r2SCAN+U gives KMnFeF₇ (Imma) a current spin polarization along the optimal direction of 0.0 %, a max. AM spin splitting of 0.00 eV, a mean altermagnetic spin-splitting energy ⟨ΔE⟩ of 0.000 eV and an energy gain of the most stable altermagnetic configuration over the lowest non-altermagnetic one of -6.2 meV per magnetic atom. r2SCAN+rVV10 gives NaSrAu₂Sb₂ (P3m1) (spin-restricted) a ρ of 8.18 g/cm³, an energy of cohesion of 3.37 eV/atom and a N(E_F) of 0.39 per eV per atom. GGA-PBE gives ordered Sr₀.₂₅Ca₀.₇₅ (Fm-3m) a total magnetic moment per atom of 0.00 Bohr magnetons per atom. r²SCAN predicts that PuTc₂O₇ (Cmc2₁) has a ρ of 7.23 g/cm³, a formation energy with respect to competing phases of 135 meV atom⁻¹, an energy of cohesion of 5.58 eV/atom and a N(E_F) of 0.32 per eV per atom. r²SCAN predicts that CuPdO₂ (I4₁22) has a maximum local magnetic moment of 0.59 Bohr magnetons, a μ_0M_s of 0.00 T and a ferromagnetic stabilization energy relative to the lowest competing magnetic order of -36.2 meV per magnetic atom. r2SCAN+U predicts that KCoCl₄ (I4₁/a) has a calculated minimum direct band gap of 1.33 eV. HSE predicts that KLuZnSe₃ (Cmcm) has a calculated minimum direct band gap of 3.13 eV. HSE gives PbSbO₂I (Cmcm) a total magnetic moment per atom of 0.00 Bohr magnetons per atom. r²SCAN gives Ag₇ZrF₁₅ (Cm) a ρ of 5.59 g/cm³, a formation energy with respect to competing phases of 14 meV atom⁻¹, an energy of cohesion of 3.57 eV/atom and a N(E_F) of 0.26 per eV per atom. r2SCAN+U predicts that PbBeMnO₄ (Pnma) has an enthalpy of formation of -2.02 eV/atom. As measured, Tl2O (R-3m) has a volume of 22.51 Å³/atom (diffraction). r2SCAN+rVV10 predicts that Tl₂O (R-3m) has a volume per atom of 22.7 Å^3/atom. r2SCAN+D4 gives BiAsTeS₂ (P2₁/c) a ρ of 5.76 g/cm³ and a formation energy with respect to competing phases of 46 meV atom⁻¹.